{"formula": "monoclinic SnGeSb2Te5", "sg": "#8", "case": "uniaxial ε_[001] = +2%, ε_⊥ = 0", "xc": "r²SCAN", "mean distance to the nearest neighbour [Å]": 2.861, "shortest distance from Te to its first shell of neighbours [Å]": 2.718, "longest distance from Te to its first shell of neighbours [Å]": 3.489}
{"formula": "orthorhombic MgPb2S2Se", "sg": "#44", "case": "+0.5% (100) biaxial strain", "xc": "HSE", "calculated smallest direct gap [eV]": 1.727}
{"formula": "tetragonal MnFeCo3Ni3 intermetallic", "sg": "#99", "xc": "GGA-PBE", "lattice constant a [Å]": 3.554, "lattice constant c [Å]": 7.136, "density [g/cm³]": 8.541, "mean distance to the nearest neighbour [Å]": 2.500}
{"formula": "wurtzite CdS", "sg": "#186", "xc": "LDA", "volume [Å³/atom]": 23.7, "experiment": "volume 25.12 Å³/atom (diffraction)"}
{"formula": "tungsten rhenium sulfide WReS4", "case": "freestanding sheet", "xc": "GGA-PBEsol", "work function [eV]": 4.40}
{"formula": "PbNiCl4", "sg": "C2/m", "case": "-4.5% biaxial strain in the (100) plane", "xc": "rev-vdW-DF2", "largest spin moment on one atom [μB]": 1.433, "energy relative to the unstrained cell [meV/atom]": 24.45, "mean in-plane stress, positive in tension [GPa]": -3.580}
{"formula": "orthorhombic Ru3Ir intermetallic", "sg": "#25", "case": "+1.5% (001) biaxial strain", "xc": "GGA-PBE", "longest distance from Ir to its first shell of neighbours [Å]": 2.769, "strain normal to the (001) plane [%]": -0.909}
{"formula": "wurtzite AlSb", "sg": "P63mc", "case": "-0.5% biaxial strain in the (11-20) plane", "xc": "PET-OMat-S (machine-learned potential)", "volume [Å³/atom]": 30.0, "experiment": "unstrained AlSb (F-43m): volume 28.86 Å³/atom (diffraction)"}
{"formula": "rhombohedral strontium iron hafnium oxide SrFe2HfO6", "sg": "#155", "xc": "PET-OMat-S (machine-learned potential)", "remark": "not the ground state; without LO-TO splitting", "highest zone-center phonon frequency [cm-1]": 700}
{"formula": "Ba2LaMnO5", "sg": "P21", "xc": "PBE+U", "lattice constant a [Å]": 7.434, "lattice constant b [Å]": 6.437, "lattice constant c [Å]": 7.636, "β of the conventional cell [°]": 112.5}
{"formula": "trigonal CaRe2PAs", "sg": "#156", "case": "external pressure of 4 GPa", "xc": "GGA-PBE", "density of states within about 0.2 eV of the Fermi level [states/eV per atom]": 0.487}
{"formula": "Mn6PtAl2", "sg": "P-62m", "case": "at 10 GPa", "xc": "GGA-PBEsol", "remark": "doubtful", "lattice constant a [Å]": 6.826, "lattice constant c [Å]": 2.521, "density [g/cm³]": 9.449, "mean distance to the nearest neighbour [Å]": 2.391, "shortest distance from Pt to its first shell of neighbours [Å]": 2.432, "longest distance from Pt to its first shell of neighbours [Å]": 2.521}
{"formula": "rhombohedral MoTeSe", "sg": "#160", "case": "+2% (0001) biaxial strain", "xc": "MACE-MPA-0+D3(BJ) (machine-learned potential)", "energy relative to the unstrained cell [meV/atom]": 7.786, "mean in-plane stress, positive in tension [GPa]": 2.800}
{"formula": "tetragonal zirconium niobium carbide ZrNbC2", "sg": "#123", "xc": "PET-MAD-S 1.6 (machine-learned potential)", "formation energy [eV/atom]": -0.85}
{"formula": "trigonal calcium magnesium antimonide CaMg2Sb2", "sg": "#164", "case": "+2.4% (10-10) biaxial strain", "xc": "PET-MAD-S 1.6 (machine-learned potential)", "energy relative to the unstrained cell [meV/atom]": 7.542, "mean in-plane stress, positive in tension [GPa]": 1.747}
{"formula": "ThFe2H2", "sg": "P6/mmm", "xc": "optB86b-vdW", "density of states within about 0.2 eV of the Fermi level [states/eV per atom]": 0.704, "spin polarisation near the Fermi level [%]": -18.28, "largest spin moment on one atom [μB]": 2.082}
{"formula": "Ti2CoSi", "sg": "F-43m", "case": "-2% biaxial strain in the (001) plane", "xc": "GGA-PBE", "largest spin moment on one atom [μB]": 1.157, "energy relative to the unstrained cell [meV/atom]": 8.925, "mean in-plane stress, positive in tension [GPa]": -4.623}
{"formula": "Ag3Cu9Sn4", "sg": "Pm", "xc": "RPBE", "formation energy [eV/atom]": 0.06}
{"formula": "rocksalt ScAs", "sg": "#225", "xc": "PET-OMat-S (machine-learned potential)", "formation energy [eV/atom]": -1.37, "experiment": "formation enthalpy -65.2 kcal/mol, or -1.41 eV/atom (NaCl structure)"}
{"formula": "tetragonal BaTiO3", "sg": "P4mm", "xc": "GGA-PBEsol", "lowest optical phonon at the zone centre (negative if imaginary) [cm⁻¹]": -118.1, "mean electronic relative permittivity": 6.201, "long-wavelength refractive index (mean over directions)": 2.490, "birefringence (extraordinary less ordinary index)": -0.158, "experiment": "electronic permittivity 5.76 (square of refractive index), refractive index 2.4 (perovskite), size of the birefringence 0.07 (single crystal)"}
{"formula": "trigonal Ga2SeS", "sg": "#156", "case": "P3m1 chemical order, 0% hetero-pairs", "xc": "PBE+D3(BJ)", "energy relative to the P-6m2 order with 33% unlike pairs [meV/atom]": 0.222}
{"formula": "hexagonal CuS", "case": "+2.4% axial strain in the [0001] direction", "xc": "revPBE", "volume [Å³/atom]": 18.2, "experiment": "unstrained CuS (P63/mmc): volume 16.82 Å³/atom (55 K, diffraction)"}
{"formula": "orthorhombic BaVO2S", "sg": "#25", "xc": "MACE-MPA-0 (machine-learned potential)", "remark": "doubtful: it relaxed to a cell whose proportions differ from the given one's by over 8%", "volume [Å³/atom]": 18.4}
{"formula": "monoclinic lead zirconium hafnium oxide Pb2ZrHfO6", "sg": "#8", "xc": "GW (G0W0 from PBE)", "calculated band gap [eV]": 3.52}
{"formula": "SiGe", "sg": "P2/c", "xc": "GGA-PBE", "volume [Å³/atom]": 17.3}
{"formula": "AgCrS2", "sg": "C2/m", "case": "+1.2% biaxial strain in the (001) plane", "xc": "GGA-PBEsol", "longest distance from S to its first shell of neighbours [Å]": 2.362, "strain normal to the (001) plane [%]": -1.328}
{"formula": "tetragonal InGaBi2 intermetallic", "sg": "#115", "xc": "optB86b-vdW", "remark": "doubtful", "density of states within about 0.2 eV of the Fermi level [states/eV per atom]": 0.127}
{"formula": "Mg2SnGeO6", "sg": "R3", "case": "-1% biaxial strain in the (11-20) plane", "xc": "PBE+D3(BJ)", "volume [Å³/atom]": 10.6}
{"formula": "monoclinic lithium chromium oxide Li2CrO3", "sg": "#9", "xc": "GGA-PBE", "net magnetic moment [μB/atom]": 0.33}
{"formula": "Ta2RuNiSi2", "sg": "R-3m", "xc": "PET-OMat-S (machine-learned potential)", "lowest optical phonon at the zone centre (negative if imaginary) [cm⁻¹]": 117.1}
{"formula": "monoclinic magnesium zinc oxide MgZn3O4", "sg": "#6", "xc": "HSE06@PBE", "calculated smallest direct gap [eV]": 3.103, "experiment": "Mg0.25Zn0.75O (alloy, wurtzite, P63mc): band gap 3.8 eV (film, 300 K, optical absorption)"}
{"formula": "zinc telluride ZnTe", "case": "uniaxial ε_[110] = -4.5%, ε_⊥ = 0", "xc": "MACE-MPA-0 (machine-learned potential)", "energy relative to the unstrained cell [meV/atom]": 15.92, "uniaxial stress, positive in tension [GPa]": -3.889}